Task: estimate the DFT (PBEsol) result for zinc cadmium indium oxide (ZnCdIn4O8) [#216].
Answer: calculated lowest direct bandgap 1.148 eV

Task: estimate the DFT (PBEsol) result for Mg2SnSiAs4 [I-4] (-3% biaxial strain in the (110) plane).
Answer: calculated lowest direct bandgap 1.066 eV

Task: estimate the r2SCAN meta-GGA result for calcium fluoride [#136].
Answer: calculated lowest direct bandgap 7.549 eV
In experiments on CaF2 (fluorite, Fm-3m), the smallest direct gap is 11.7 eV (single crystal, Γ15-Γ1 interband transition, above exciton peak, reflection spectra).

Task: estimate the DFT (PBE) result for thortveitite (Sc2Si2O7) [C2/m].
Answer: calculated lowest direct bandgap 4.498 eV

Q: What does r2SCAN meta-GGA give for SiC [P3m1] (+1.5% biaxial strain in the (10-10) plane)?
A: The calculated lowest direct bandgap is 3.243 eV.
In experiments on unstrained SiC (3C, F-43m), the smallest direct gap is 5.8 eV (X5v-X1c critical point transition, assigned with band calculation, reflectivity).

Task: estimate the GW (G₀W₀@PBE) result for selenium disulfide [#5] (at 2 GPa).
Answer: calculated lowest direct bandgap 1.856 eV

Task: estimate the DFT-LDA result for strontium calcium titanium oxide (SrCaTi2O6) [#99] (+3.6% biaxial strain in the (001) plane).
Answer: calculated lowest direct bandgap 1.967 eV

Task: estimate the DFT (PBE) result for yttrium indium nitride (YInN2) [#166] (on the lattice of ScInN2).
Answer: calculated lowest direct bandgap 2.808 eV

Task: estimate the HSE06@PBE result for cadmium indium selenide [#121] (+2.4% biaxial strain in the (001) plane).
Answer: calculated lowest direct bandgap 1.441 eV
Experimentally, unstrained CdIn2Se4 (pseudocubic, P-42m) has a smallest direct gap of 1.72 eV (300 K, optical).

Task: estimate the HSE03 result for lithium barium silicide (Li2BaSi4) [#46].
Answer: calculated lowest direct bandgap 1.325 eV

Task: estimate the HSE06@PBE result for a sheet of Bi3SbTe6.
Answer: calculated lowest direct bandgap 1.507 eV

Q: What does HSE06@PBE give for gallium aluminum oxide (GaAlO3) [#148] (at 3 GPa)?
A: The calculated lowest direct bandgap is 6.109 eV.
Experiment gives GaAlO3 (alloy, R-3c) a band gap of 6.45 eV (film, XPS energy-loss onset).

Q: What does GW (G₀W₀@PBE) give for GeSi3 [P-4m2]?
A: The calculated lowest direct bandgap is 1.144 eV.

Task: estimate the DFT (PBEsol) result for Na2H8AsPO10 [#6] (at 3 GPa).
Answer: calculated lowest direct bandgap 4.437 eV

Task: estimate the r2SCAN meta-GGA result for AlIn3AsSb3 [#160].
Answer: calculated lowest direct bandgap 0.397 eV

Q: What does B3LYP give for WMoSSe3 [P3m1]?
A: The calculated lowest direct bandgap is 1.883 eV.

Task: estimate the HSE06@PBE result for ordered Mg0.5Zn0.5O [#156] (+3.6% biaxial strain in the (0001) plane, other dimensions held).
Answer: calculated lowest direct bandgap 3.229 eV
As measured, Mg0.5Zn0.5O (alloy, P63mc) has a band gap of 4.5 eV (film).

Q: What does mBJ give for rhombohedral potassium hexafluoroarsenate (+3% uniaxial strain along [11-20], other dimensions held)?
A: The calculated lowest direct bandgap is 7.956 eV.

Q: What does HSE06@PBE give for ordered Ge0.5Si2.5N4 [#166] (-1% biaxial strain in the (0001) plane)?
A: The calculated lowest direct bandgap is 3.873 eV.

Task: estimate the GW (G₀W₀@PBE) result for carbon dioxide [#180] (at 9 GPa).
Answer: calculated lowest direct bandgap 9.554 eV

Task: estimate the DFT (PBE) result for CSn2N4 [#6].
Answer: calculated lowest direct bandgap 0.212 eV

Task: estimate the HSE03 result for yttrium indium aluminum nitride (YIn2AlN4) [#139].
Answer: calculated lowest direct bandgap 1.374 eV

Q: What does rev-vdW-DF2 give for Sn2Zn2SSe3 [#6] (at 2 GPa)?
A: The calculated lowest direct bandgap is 1.254 eV.

Q: What does DFT (PBEsol) give for Cu3TeS3Cl [#160] (+4.5% shear strain between [1-100] and [11-20])?
A: The calculated lowest direct bandgap is 0.735 eV.

Q: What does HSE06 hybrid DFT give for ordered PbS0.5Se0.5 [#166] (+3% biaxial strain in the (11-20) plane, other dimensions held)?
A: The calculated lowest direct bandgap is 1.085 eV.
Experiment gives unstrained PbS0.5Se0.5 (alloy, Fm-3m) a band gap of 0.33 eV (300 K).

Task: estimate the HSE06 hybrid DFT result for lead titanium tin oxide (PbTi2SnO6) [#123].
Answer: calculated lowest direct bandgap 2.265 eV

Q: What does DFT-LDA give for calcium barium titanium oxide (CaBaTi2O6) [#123]?
A: The calculated lowest direct bandgap is 1.938 eV.

Task: estimate the rSCAN result for rubidium copper indium fluoride (Rb2CuInF6) [#225] (remark: doubtful: the gap is so narrow that the bands may be crossed or inverted).
Answer: calculated lowest direct bandgap 0.085 eV

Q: What does GW (G₀W₀@PBE) give for ordered Hf0.5Ti0.5O2 [#115]?
A: The calculated lowest direct bandgap is 3.955 eV.

Q: What does PBEsol0 give for In3AlB2N6 [#8] (at 2.5 GPa)?
A: The calculated lowest direct bandgap is 2.458 eV.

Task: estimate the HSE06@PBE result for rock salt lithium fluoride.
Answer: calculated lowest direct bandgap 11.63 eV
As measured, it has a band gap of 13.6 eV (direct).

Q: What does DFT-LDA give for SnSi7 [P-43m] (remark: doubtful: the gap is so narrow that the bands may be crossed or inverted)?
A: The calculated lowest direct bandgap is 0.133 eV.